First-principles data

We ran PBE on the N_O defect (site 1 of 2) in H-LaBO3 [P21/m] (substituted fraction x = 1/18) and found that its substitution energy is 5.20 eV.

When GeSi2(100) surface [C2/m] (17.5 Å thick hydrogen-passivated film) is calculated with PBEsol, the electron affinity is 3.81 eV.

As measured, CdTe (wurtzite, P63mc) has a band gap of 1.53 eV (nanostructure, micro-photoluminescence). We ran HSE06 on wurtzite CdTe(10-10) surface (16.2-Å-thick slab) and found that its calculated band gap is 1.83 eV.

When Ir3Pd [Pm-3m] is calculated with LDA, the density of states within about 0.4 eV of the Fermi level is 1.374 states/eV per atom and the energy of mixing from Pd and Ir in the Fm-3m structure is 175.0 meV/atom.

We ran PET-OMAD-S (machine-learned potential) on strontium hafnium zirconium nitride (Sr2HfZrN4) [C2/m] and found that its formation energy is -1.52 eV/atom.

When a (001)-oriented surface of Hf-Sn compound HfSn [P213] (8.4-Å-thick slab) is calculated with PBE, the density of states within about 0.2 eV of the Fermi level is 0.716 states/eV per atom.

We ran PBE+D3(BJ) on an isolated sheet of WMoS3Te [Pmn21] (layer number N = 1) (remark: doubtful) and found that its ionization energy is 5.90 eV.

When the (110) surface of SbVSe4 [Imma] (7.7 Å film) is calculated with PBEsol, the surface energy is 0.21 J/m2.

We ran PBEsol on Ti2N2O(010) surface [Cmc21] (6.0-Å-thick slab) and found that its surface energy is 1.42 J/m2.

When the neutral V_Se defect (site 2 of 4) in niobium tungsten selenide (NbW3Se8) [Pmm2] (24-atom host supercell) is calculated with r2SCAN+D3(BJ), the density of states within about 0.4 eV of the Fermi level is 0.180 states/eV per atom.

When a slab cut parallel to the (11-20) plane of Ag-Al compound AgAl (about 9 Å thick, with tin in place of the outermost aluminum) is calculated with PBE+D3(BJ), the work function is 3.98 eV.

We ran PBEsol on a (11-20) film of Bi (about 9 Å thick) and found that its work function is 4.02 eV.